Within optB88-vdW, hexagonal magnesium platinum phosphide (MgPtP) (P-6m2, No. 187) is found to have an atomic volume of 17.3 Å³/atom.

Measurements on unstrained Ti3Au (Pm-3m) find a volume of 17.83 Å³/atom (diffraction). Within PET-OMAD-S (machine-learned potential), tetragonal Ti3Au intermetallic (P4/mmm, No. 123) (+1% biaxial strain parallel to (001)) is found to have an atomic volume of 16.5 Å³/atom.

Within DFT-r2SCAN, orthorhombic Mg2Sc4Pd3Zn3 intermetallic (Imm2, No. 44) is found to have an atomic volume of 17.6 Å³/atom.

trigonal As1 Cl1 Te1 (P3m1, No. 156) was studied in DFT (LDA), where its atomic volume equals 25.1 Å³/atom.

Within mBEEF, half-Heusler TiPtGe (F-43m) (+1.5% uniaxial strain along [110]) is found to have an atomic volume of 17.3 Å³/atom.

Within MACE-MPA-0 (machine-learned potential), tetragonal titanium niobium antimonide (TiNbSb) (I4mm, No. 107) is found to have an atomic volume of 18.7 Å³/atom.

trigonal PdNiAgIn2 intermetallic (P3m1, No. 156) (at 4 GPa) was studied in DFT-r2SCAN, where its atomic volume equals 17.5 Å³/atom.

rhombohedral C1 Ge1 Si3 (R3m, No. 160) was studied in DFT-r2SCAN, where its atomic volume equals 16.5 Å³/atom.

Within PET-OMat-S+D3(BJ) (machine-learned potential), rhombohedral Al1 As4 Ga4 P1 (R3m, No. 160) (-1.5% biaxial strain parallel to (0001)) is found to have an atomic volume of 21.9 Å³/atom.

Within DFT (LDA), orthorhombic Cl2 Mo1 O2 (Pmc2_1, No. 26) is found to have an atomic volume of 22.2 Å³/atom.

Ta3Rh (Fm-3m) was studied in rSCAN, where its atomic volume equals 16.7 Å³/atom.

trigonal C2 Ge3 Pb1 (P3m1, No. 156) (at 5 GPa) was studied in DFT-HSE06, where its atomic volume equals 16.8 Å³/atom.

Within DFT-r2SCAN, cubic lead sulfide (PbS2) (Fd-3m, No. 227) is found to have an atomic volume of 26.4 Å³/atom.

Within r2SCAN+rVV10, tetragonal Fe2CoPd2Ni intermetallic (P4mm, No. 99) is found to have an atomic volume of 12.6 Å³/atom.

Within AM05, orthorhombic scandium hafnium oxide (Sc2HfO2) (Immm, No. 71) is found to have an atomic volume of 13.3 Å³/atom.

In the lab, InCuO2 (R-3m) shows a volume of 13.60 Å³/atom (diffraction). Within DFT-r2SCAN, 3R-InCuO2 is found to have an atomic volume of 13.7 Å³/atom.

monoclinic cobalt aluminum silicide (Co2Al2Si) (C2/m, No. 12) was studied in DFT-r2SCAN, where its atomic volume equals 12.7 Å³/atom.

Within DFT-HSE06, W2AlInO8 (Cm) is found to have an atomic volume of 10.8 Å³/atom.

Within DFT (LDA), tetragonal V4CrFe intermetallic (P4/mmm, No. 123) (+1% biaxial strain parallel to (001)) is found to have an atomic volume of 11.8 Å³/atom.

As measured, Sb (R-3m) has a volume of 30.21 Å³/atom (299 K, diffraction). Within DFT-HSE06, rhombohedral Sb (R-3m, No. 166) is found to have an atomic volume of 31.1 Å³/atom.

Within SCAN+rVV10, Sb2O2S (P21/m) is found to have an atomic volume of 21.2 Å³/atom.

Li2HgSiSSe3 (Cm) was studied in PET-MAD-S 1.6 (machine-learned potential), where its atomic volume equals 23.2 Å³/atom.

monoclinic Mg2 Se1 Te3 Zn2 (Cm, No. 8) was studied in DFT-PBEsol, where its atomic volume equals 28.9 Å³/atom.

Within DFT-PBEsol, wurtzite-derived Zn2PN3 (-2% biaxial strain parallel to (010)) is found to have an atomic volume of 10.1 Å³/atom.